| crystal | space group | system | method | remark | result | experimental value |
|---|---|---|---|---|---|---|
| Nb$_6$AlAu | Pm-3 | - | r2SCAN | - | density of states within about 0.2 eV of the Fermi level 1.552 states/eV per atom | - |
| C$_{36}$H$_{30}$Te$_6$ | P-1 | - | LDA | - | calculated band gap 1.0 eV | - |
| MnAu$_9$Co$_2$ | P4/mmm | - | PBEsol | - | density of states within about 0.4 eV of the Fermi level 1.061 states/eV per atom; spin polarisation near the Fermi level -73.76 %; largest spin moment on one atom 4.049 μB | - |
| Ti$_4$Rh$_4$Bi$_3$As | P-43m | - | LDA | - | volume 19 Å³ per atom | - |
| Hf$_2$Ni$_3$Si$_4$ | P-3m1 | at the lattice parameters of Ti$_2$Ni$_3$Si$_4$ | HSE06 | - | calculated band gap 0.0 eV | - |
| CaCdGa3 | I-4m2 | - | HSE06 | - | energy of formation -0.3 eV per atom | - |
| CoNi$_4$ | I4/m | [110], [001] shear strain component = +4.5% | LDA | - | density of states within about 0.2 eV of the Fermi level 1.273 states/eV per atom; spin polarisation near the Fermi level -72.98 %; largest spin moment on one atom 1.662 μB; energy relative to the unstrained cell 10.92 meV/atom; shear stress 7.779 GPa | - |
| CrB$_3$ | R-3m | - | r2SCAN | - | bulk modulus 268 GPa | - |
| Sc$_5$Co$_4$In | P4/mmm | - | BLYP+SOC | - | largest spin moment on one atom 0.550 μB; largest orbital moment on one atom, in size 0.025 μB | - |
| tetraiodomethane | I-42m | - | HSE06+D3 | - | lattice constant a 6.452 Å; lattice constant c 9.773 Å; density 4.242 g/cm³; mean distance to the nearest neighbour 2.151 Å; shortest distance from I to its first shell of neighbours 2.151 Å; longest distance from I to its first shell of neighbours 2.151 Å | a = 6.42, c = 9.576 Å (298 K, neutron powder diffraction); CI4 (cubic, P-43m): density 4.32 g/cm³ |
| Ag$_2$Al | Cmmm | +1% strain along the [010] axis, no transverse cell relaxation | SevenNet-l3i5 (machine-learned potential) | - | energy relative to the unstrained cell 0.583 meV/atom; uniaxial stress, positive in tension 1.074 GPa | - |
| sodium carbodiimide | C2/m | - | LDA | - | mean electron mass 0.75 electron masses | - |
| NaGaSTe | Ima2 | under an applied pressure of 4.5 GPa | HSE06 | doubtful: two programs disagree under PBEsol | volume 22 Å³ per atom | - |
| LuGa2Al2 | I4/mmm | +2% biaxial strain in the (001) plane | r2SCAN | - | density of states within about 0.2 eV of the Fermi level 0.443 states/eV per atom; mean in-plane stress, positive in tension 2.383 GPa | - |
| BaPbTeO$_6$ | P312 | - | PBEsol | - | volume 17 Å³ per atom | - |
| MnTeS2 | R-3m | - | PBEsol | - | lattice constant a 3.350 Å; lattice constant c 23.50 Å; density 5.378 g/cm³; mean distance to the nearest neighbour 2.392 Å; shortest distance from S to its first shell of neighbours 2.296 Å; longest distance from S to its first shell of neighbours 2.296 Å | - |